AgAuGa2Te4 in I-4, temperature: 300
functional: Boltzmann equation in r²SCAN+rVV10
average lattice thermal conductivity at 300 K (r2SCAN+rVV10): 0.55 W/mK
κ_lat along the lowest-conductivity axis (T = 300 K, BTE, r²SCAN): 0.50 W/mK
ratio of maximum to minimum directional lattice thermal conductivity at 300 K from the Boltzmann transport equation with the r2SCAN functional: 1.17
average relative linewidth ⟨Γ/ω⟩ at 300 K from the r2SCAN phonon Boltzmann equation: 6.44 %
Wigner coherence term as a fraction of the total lattice thermal conductivity at 300 K (r2SCAN, Boltzmann transport): 18.34 %

LiBe2GaSe4 in I-4, temperature: 300
functional: Boltzmann equation in r²SCAN+rVV10
average lattice thermal conductivity at 300 K (r2SCAN+rVV10): 19.0 W/mK
κ_lat along the lowest-conductivity axis (T = 300 K, BTE, r²SCAN): 17.42 W/mK
ratio of maximum to minimum directional lattice thermal conductivity at 300 K from the Boltzmann transport equation with the r2SCAN functional: 1.14
average relative linewidth ⟨Γ/ω⟩ at 300 K from the r2SCAN phonon Boltzmann equation: 0.58 %
Wigner coherence term as a fraction of the total lattice thermal conductivity at 300 K (r2SCAN, Boltzmann transport): 0.35 %

zincblende magnesium telluride, temperature: 300
functional: Boltzmann equation in r²SCAN+rVV10
average lattice thermal conductivity at 300 K (r2SCAN+rVV10): 15.3 W/mK
κ_lat along the lowest-conductivity axis (T = 300 K, BTE, r²SCAN): 15.29 W/mK
ratio of maximum to minimum directional lattice thermal conductivity at 300 K from the Boltzmann transport equation with the r2SCAN functional: 1.00
average relative linewidth ⟨Γ/ω⟩ at 300 K from the r2SCAN phonon Boltzmann equation: 0.83 %
Wigner coherence term as a fraction of the total lattice thermal conductivity at 300 K (r2SCAN, Boltzmann transport): 0.72 %

L21 Ru2TiGe, temperature: 300
functional: Boltzmann equation in r²SCAN+rVV10
remark: without scattering by electrons
average lattice thermal conductivity at 300 K (r2SCAN+rVV10): 27.8 W/mK
κ_lat along the lowest-conductivity axis (T = 300 K, BTE, r²SCAN): 27.80 W/mK
ratio of maximum to minimum directional lattice thermal conductivity at 300 K from the Boltzmann transport equation with the r2SCAN functional: 1.00
experimental value: thermal conductivity 11.2 W/(m K) (polycrystal, 300 K, less the electrons' part, PPMS thermal transport)